Calculations on TaCu₃ (Fm-3m, no. 225) with MACE-MPA-0 (machine-learned potential) yield a cell volume per atom of 13 Å^3/atom.
Calculations on KLiNb₂S₆ (R3, no. 146) with GGA-PBEsol yield a cell volume per atom of 25 Å^3/atom.
With r2SCAN+D3(BJ), we obtain for Sc₂STe₂ (Cm, no. 8) a cell volume per atom of 27 Å^3/atom.
Calculations on LaSnSbO6 (P312) with GGA-PBEsol yield a cell volume per atom of 14 Å^3/atom.
Calculations on MoRu₈ (I4/mmm, no. 139) with GFN1-xTB (tight binding) yield a cell volume per atom of 15 Å^3/atom.
Calculations on Au2MgZn (P4/mmm) with SevenNet-l3i5 (machine-learned potential) yield a cell volume per atom of 17 Å^3/atom.
Calculations on Mn₅CoNi (R3m, no. 160) with GGA-PBEsol yield a cell volume per atom of 10 Å^3/atom.
With GGA-PBEsol, we obtain for zinc-blende PbTe a cell volume per atom of 46 Å^3/atom. When PbTe (Fm-3m) is measured, the volume is 33.90 Å³/atom (diffraction).
Calculations on Y₂Si₂O₇ (Fd-3m, no. 227) with PET-MAD-S 1.6 (machine-learned potential) yield a cell volume per atom of 10 Å^3/atom. In experiments on Y2Si2O7 (C2/m), the volume is 12.91 Å³/atom (100 K, diffraction).
Calculations on TiCo₃ (R-3m, no. 166) with EAM (force field) yield a cell volume per atom of 13 Å^3/atom. Experimentally, TiCo3 (Pm-3m) has a volume of 11.38 Å³/atom (diffraction).
With PET-MAD-S 1.6 (machine-learned potential), we obtain for Zr₂SC MAX phase (P6₃/mmc, no. 194) a cell volume per atom of 16 Å^3/atom. When it is measured, the volume is 15.12 Å³/atom (diffraction).
Calculations on B₂ClBr₅ (Pm, no. 6) (at 2 GPa) with r2SCAN+D3(BJ) yield a cell volume per atom of 25 Å^3/atom.
With GGA-PBEsol, we obtain for NiGe (P2₁3, no. 198) (+2% uniaxial strain along [111]) a cell volume per atom of 13 Å^3/atom. When unstrained NiGe (Pnma) is measured, the volume is 13.40 Å³/atom (diffraction).
With MS0, we obtain for RbNbO₃ (P4mm, no. 99) a cell volume per atom of 17 Å^3/atom. In the lab, RbNbO3 (P-1) shows a volume of 17.24 Å³/atom (diffraction).
Calculations on AgCuPS₄ (I-4, no. 82) with PET-OMat-S (machine-learned potential) yield a cell volume per atom of 22 Å^3/atom.
Calculations on Gd3FeIn (Pm-3m) with PET-OMat-S (machine-learned potential) yield a cell volume per atom of 28 Å^3/atom.
With r2SCAN meta-GGA, we obtain for pyrite-type PtN₂ (+1% uniaxial strain along [001]) a cell volume per atom of 9 Å^3/atom.
Calculations on SrMoWS6 (C2) with r2SCAN meta-GGA yield a cell volume per atom of 24 Å^3/atom.
Calculations on Ru₄Ga (I4/m, no. 87) with GGA-PBEsol yield a cell volume per atom of 14 Å^3/atom.
With rVV10, we obtain for VSn₄Te₁₀ (P-3m1, no. 164) a cell volume per atom of 32 Å^3/atom.
Calculations on Nb₂PtLi₃ (Pmm2, no. 25) with r2SCAN meta-GGA yield a cell volume per atom of 16 Å^3/atom.
Calculations on Ti₂Mo₂AgCu₅ (P4mm, no. 99) with GGA-PBEsol yield a cell volume per atom of 14 Å^3/atom.
With r2SCAN meta-GGA, we obtain for Sr₂Zn₂As₃ (C2/m, no. 12) (-2.4% biaxial strain in the (001) plane) a cell volume per atom of 23 Å^3/atom. In experiments on unstrained Sr2Zn2As3 (C2/m), the volume is 23.86 Å³/atom (173 K, diffraction).
Calculations on ZrTi2PdNi3P4 (Pm) (+3% biaxial strain in the (001) plane) with CHGNet 0.3.0 (machine-learned potential) yield a cell volume per atom of 15 Å^3/atom.